Simulation summary

Compound	Symmetry	System	expt.	Method	Remark	Result
TiTaAl4	I-4m2, tetragonal	Sn replacing Al (next to 8 Al and 4 Ti), sublattice concentration 1/16	-	r2SCAN	-	substitution energy 1.09 eV
Mg2GeSiO6	Cc, monoclinic	-	-	LDA	doubtful: it includes the strain energy of another functional's geometry	formation energy -2.77 eV per atom
ZrMo2SiC4 (11-20)	P3m1, trigonal	slab thickness = 5.1 Å	-	HSE06	-	work function 3.94 eV
chalcopyrite AgGaSe2	I-42d, tetragonal	In replacing Ga, sublattice concentration 1/8	undoped AgGaSe2 (I-42d): band gap = 1.76 eV (single crystal, 295 K, optical absorption edge)	r2SCAN	-	calculated widest gap near the Fermi level 0.777 eV; calculated gap between filled and empty levels 0.777 eV